Computed values

Formula, Space group, System, Functional, Remark, Result, observed
Cd2TeS, P-4m2, "P substituting for S, 1 in 8", GGA-PBE, -, lattice constant a 4.429 Å; lattice constant c 6.308 Å; mean distance from the doped site to its 4 nearest neighbours 2.539 Å; change in volume per atom -0.195 %, -
AuCu2Bi3, P-3m1, "Li substituting for Cu (next to 2 Au and 6 Bi), 8.33% Li", GGA-PBEsol, -, lattice constant a 4.426 Å; lattice constant c 15.72 Å; mean distance from the doped site to its 8 nearest neighbours 2.824 Å; change in volume per atom 0.200 %, -
triclinic Pb4Sb, P-1, -, GGA-PBE, -, lattice constant a 3.666 Å; lattice constant b 6.292 Å; lattice constant c 7.333 Å, -
Ge2Si3C3Sn2, R3m, "As substituting for Sn (3-fold site), 1 in 8", GGA-PBE, -, lattice constant a 3.612 Å; lattice constant c 45.24 Å; mean distance from the doped site to its 3 nearest neighbours 2.117 Å; change in volume per atom -0.757 %, -
monoclinic CdBiO2Br, P2_1/m, -, GGA-PBEsol, -, lattice constant a 6.364 Å; lattice constant b 4.183 Å; lattice constant c 7.581 Å; density 7.229 g/cm³; mean distance to the nearest neighbour 2.278 Å; β of the conventional cell 99.51 °, -
α-TiPt, -, "Zn_Pt defect, sublattice concentration 1/16", GGA-PBE, -, lattice constant a 4.632 Å; lattice constant b 2.774 Å; lattice constant c 4.882 Å; mean distance from the doped site to its 12 nearest neighbours 2.825 Å; change in volume per atom -0.024 %, -
Fe2W, P63/mmc, -, GGA-PBEsol, doubtful, lattice constant a 4.618 Å; lattice constant c 7.648 Å, "a = 4.745, c = 7.722 Å (MgZn2 type (C14))"
cubic AlGa3N4, P-43m, "B_Al defect, sublattice concentration 1/4", r²SCAN, -, lattice constant a 4.424 Å; mean distance from the doped site to its 4 nearest neighbours 1.653 Å; change in volume per atom -3.123 %, -
orthorhombic MgZnSiO4, Imma, -, r²SCAN, -, lattice constant a 5.616 Å; lattice constant b 5.757 Å; lattice constant c 8.474 Å, -
omega-tungsten diboride, -, -, GGA-PBEsol, -, lattice constant a 3.002 Å; lattice constant c 13.96 Å, "a = 2.983, c = 13.879 Å (diffraction)"
cubic nickel, Fm-3m, -, GGA-PBEsol, -, lattice constant a 3.463 Å; density 9.386 g/cm³; mean distance to the nearest neighbour 2.449 Å; shortest distance between two atoms 2.449 Å, "a = 3.52 Å, density = 8.91 g/cm³ (300 K, bulk)"
tetragonal MgZnTe2, P-4m2, "Ga_Zn defect, sublattice concentration 1/8", GGA-PBEsol, -, lattice constant a 4.425 Å; lattice constant c 6.328 Å; mean distance from the doped site to its 4 nearest neighbours 2.782 Å; change in volume per atom 1.234 %, -
trigonal MgZnO2, P3m1, -, GGA-PBEsol, -, lattice constant a 3.263 Å; lattice constant c 15.40 Å, -
rhombohedral KNbO3, R3m, "Ta substituting for Nb, 1 in 7", r²SCAN, -, lattice constant a 5.676 Å; lattice constant c 6.975 Å; mean distance from the doped site to its 3 nearest neighbours 1.917 Å; change in volume per atom -0.295 %, -
stishovite (SiO2), P42/mnm, "F substituting for O, 12.5% F", GGA-PBEsol, -, lattice constant a 4.376 Å; lattice constant c 2.751 Å; mean distance from the doped site to its 3 nearest neighbours 1.994 Å; change in volume per atom 11.12 %, -
monoclinic Ta3Ti2C5, C2/m, -, GGA-PBEsol, -, lattice constant a 10.29 Å; lattice constant b 3.108 Å; lattice constant c 7.606 Å; β of the conventional cell 119.5 °, -